DFT results

Experiment gives BeSiN2 (Pna21) a volume of 8.36 Å³/atom (diffraction). r²SCAN gives BeSiN2 (P-4m2) a volume of 8.3 Å³/atom.

Measurements on HgPo (Fm-3m) find a volume of 30.52 Å³/atom (diffraction). r2SCAN+rVV10 gives HgPo (P4₂/mnm) a volume of 40.2 Å³/atom.

r²SCAN predicts that CoZn₃ (I4/mmm) has a volume of 12.6 Å³/atom.

r2SCAN+rVV10 predicts that Ag₃Ru₄Te₈SBr (Pmn2₁) has a volume of 22.6 Å³/atom.

r²SCAN gives Ti7Cd3C4 (R-3m) a volume of 14.2 Å³/atom.

r2SCAN+D4 gives Hg9Sc2Ge4F24 (P-3) a volume of 15.5 Å³/atom.

r²SCAN predicts that BaMg₂WN₄ (P3₁21) has a volume of 15.1 Å³/atom.

r²SCAN gives TiAuGa (R3m) a volume of 18.5 Å³/atom.

r2SCAN+U gives MnAlAsO₆ (P312) a volume of 9.0 Å³/atom.

r2SCAN+rVV10 gives ordered Ge₀.₂₅Si₀.₇₅ (R3m) a volume of 20.6 Å³/atom.

r2SCAN+rVV10 predicts that ZnIn22SnO32 (R3m) has a volume of 13.9 Å³/atom.

r2SCAN+U gives WSiO5 (Cc) a volume of 13.2 Å³/atom.

r2SCAN+rVV10 gives Tl₂HgSe₂ (Cmc2₁) a volume of 30.5 Å³/atom.

PBEsol gives Mg₃Pd₆Sn (P4/mmm) a volume of 15.5 Å³/atom.

r²SCAN predicts that Mn₂Fe₃Ga₃ (Pmmm) has a volume of 12.9 Å³/atom.

r2SCAN+rVV10 gives CaAg2Te2 (P-3m1) a volume of 27.0 Å³/atom.